## Pb2SO (Pmc2_1)
HSE06 results
calculated VBM–CBM gap: 1.33 eV

## beta-SnF2, (0 0 1)-oriented surface, 8.2 Å thick film
PBEsol results
remark: doubtful: the cells may differ in a second way, such as a distortion that only some of them made, so their differences needn't come from the stated change
calculated VBM–CBM gap: 3.62 eV

## AlBN2 (P-4m2)
GW (G0W0@PBE) results
calculated VBM–CBM gap: 4.56 eV

## beta-MgCl2, 2D slab, 3-layer
HSE06@PBE results
calculated VBM–CBM gap: 7.10 eV
observed: bulk MgCl2 (R-3m): band gap = 9.2 eV

## ordered Sr0.5Ca0.5TiO3 (I-42m)
PBEsol results
calculated VBM–CBM gap: 2.20 eV

## ferroelectric LiNbO3 (R3c)
HSE06@PBE results
calculated VBM–CBM gap: 5.46 eV
observed: band gap = 3.88 eV (UV absorption edge)

## ZnSiCS (R3m), (11-20) surface, 9.9 Å film
HSE06@PBE results
calculated VBM–CBM gap: 1.94 eV

## Sc4AlCu3 (Im-3m)
PBE results
calculated VBM–CBM gap: 0.00 eV

## MgSc2Ga2 (P4/mbm), (1 0 0)-oriented surface, 10.8 Å thick film
LDA results
calculated VBM–CBM gap: 0.00 eV

## In4AlGaP3As3 (Cm)
r2SCAN results
calculated VBM–CBM gap: 0.51 eV

## beta-PbO (Pbcm), 2D slab, 1L
HSEsol results
calculated VBM–CBM gap: 3.65 eV
observed: bulk PbO (massicot, Pbcm): band gap = 2.8 eV

## ordered Ge2Sn0.5Si0.5N4 (R3m)
HSE06 results
calculated VBM–CBM gap: 2.67 eV

## ordered ZnGeAs0.5P1.5 (C2)
HSEsol results
calculated VBM–CBM gap: 1.64 eV

## YS, (001) film, about 11 Å thick, with Gd for the outermost Y
HSE06 results
calculated VBM–CBM gap: 0.00 eV

## WSSe (Cm), sheet, 1 layer
HSE06@PBE results
calculated VBM–CBM gap: 2.23 eV
observed: WSSe (P3m1): optical gap = 1.9 eV (film, 1 layer, 0 K, photoluminescence)

## In3P2As (C222_1)
HSE06+D3(BJ) results
calculated VBM–CBM gap: 0.85 eV

## rock-salt TaC (Fm-3m), (110) surface, 9.4 Å film
vdW-DF-C09 results
calculated VBM–CBM gap: 0.00 eV

## MnFePtCo (P4mm), (1 1 0)-oriented surface, 8.2 Å thick film
LDA results
calculated VBM–CBM gap: 0.00 eV

## GeSiO4 (Cmmm), (100) surface, 9.2 Å film
HSE06@PBE results
calculated VBM–CBM gap: 4.23 eV

## YAl5N6 (P2/m)
PBEsol results
calculated VBM–CBM gap: 1.85 eV

## BaBiO2Cl (Cmcm), (1 0 0)-oriented surface, 11.6 Å thick film
r2SCANh results
calculated VBM–CBM gap: 3.06 eV
observed: bulk BaBiO2Cl (Cmcm): band gap = 3.71 eV (powder, UV-vis diffuse reflectance)

## SnSSe (P3m1), sheet, 2 layers
LDA results
calculated VBM–CBM gap: 0.75 eV
observed: SnSSe (alloy, P-3m1): band gap = 1.59 eV (nanostructure, diffuse reflectance)

## rock-salt MgSe (Fm-3m), (110) surface, 3.9 Å film
PBEsol+D3 results
calculated VBM–CBM gap: 1.61 eV
observed: bulk MgSe (zinc blende, F-43m): band gap = 4.05 eV (300 K)

## R-MnO2, (0 0 1)-oriented surface, 4.6 Å thick film
PBE results
remark: not the ground state
calculated VBM–CBM gap: 0.68 eV
observed: bulk MnO2 (β, P42/mnm): band gap = 0.26 eV

## GaAl2AsSb2 (Imm2), (0 1 0)-oriented surface, 6.4 Å thick film
PBEsol results
calculated VBM–CBM gap: 0.00 eV

## ZnSe, (110)-oriented film, approximately 8 Å thick, with O on the outermost Se sites
PBE0@PBE results
calculated VBM–CBM gap: 2.21 eV

## TlIn3S4 (I-42m)
mBJ results
calculated VBM–CBM gap: 0.69 eV

## GaBNSb (P3m1)
PBE+D2 results
calculated VBM–CBM gap: 0.00 eV

## Hg2AsI (R3m), (11-20)-oriented surface, 4.5 Å thick film
PBEsol results
calculated VBM–CBM gap: 2.00 eV

## ordered Cd0.5Mg0.5Te (P3m1), (11-20)-oriented surface, 4.6 Å thick film
HSE06@PBE results
calculated VBM–CBM gap: 3.24 eV

## H4SnN2F2 (C2/m), sheet, 1 layer
r2SCAN results
calculated VBM–CBM gap: 4.34 eV

## ScGe2SbSe5 (P3m1)
r2SCAN+rVV10 results
calculated VBM–CBM gap: 0.69 eV